## orthorhombic BaPbOS (space group Pca2$_{1}$)
r²SCAN+rVV10 results
average volume per atom: 26.3 A^3/atom

## tetragonal BaSrCa$_{2}$Sb$_{2}$O (space group I4mm)
r²SCAN+rVV10 results
average volume per atom: 28.8 A^3/atom

## KLiCrO4 (space group Pna21)
r2SCAN results
average volume per atom: 14.8 A^3/atom
expt.: volume 15.01 Å³/atom (diffraction)

## tetragonal Ru$_{2}$AlSi (space group P4/mmm)
r2SCAN results
average volume per atom: 12.7 A^3/atom

## C17H16BrClN2Pt (space group P-1)
r²SCAN+rVV10 results
average volume per atom: 10.8 A^3/atom

## monoclinic Ho$_{5}$Co$_{4}$Si$_{14}$ (space group P2$_{1}$/c)
r2SCAN results
average volume per atom: 15.9 A^3/atom
expt.: volume 16.06 Å³/atom (diffraction)

## AlCl4 (space group P-1)
r²SCAN+rVV10 results
average volume per atom: 26.6 A^3/atom

## La2Ag3GaAl4 (space group P-4m2)
r2SCAN results
average volume per atom: 21.1 A^3/atom

## monoclinic Y$_{4}$Sb$_{2}$AsS (space group P2/m)
r²SCAN+rVV10 results
average volume per atom: 26.0 A^3/atom

## C11H13N5O6 (space group P-1)
r²SCAN+rVV10 results
average volume per atom: 9.4 A^3/atom

## Cd2PtO4 (space group Pbam)
r2SCAN results
average volume per atom: 12.2 A^3/atom

## KNaNbCl6 (space group P-31c)
r²SCAN+rVV10 results
average volume per atom: 28.4 A^3/atom

## La6RuZn2 (space group Amm2)
r2SCAN results
average volume per atom: 29.1 A^3/atom

## ScMgPt2 (space group Fm-3m)
r2SCAN results
average volume per atom: 16.6 A^3/atom

## monoclinic Cs$_{4}$ZnS$_{3}$ (space group P2$_{1}$/c)
r²SCAN+rVV10 results
average volume per atom: 37.9 A^3/atom

## rhombohedral Ba$_{2}$SrPt$_{9}$ (space group R$\bar{3}$m)
r2SCAN results
average volume per atom: 20.0 A^3/atom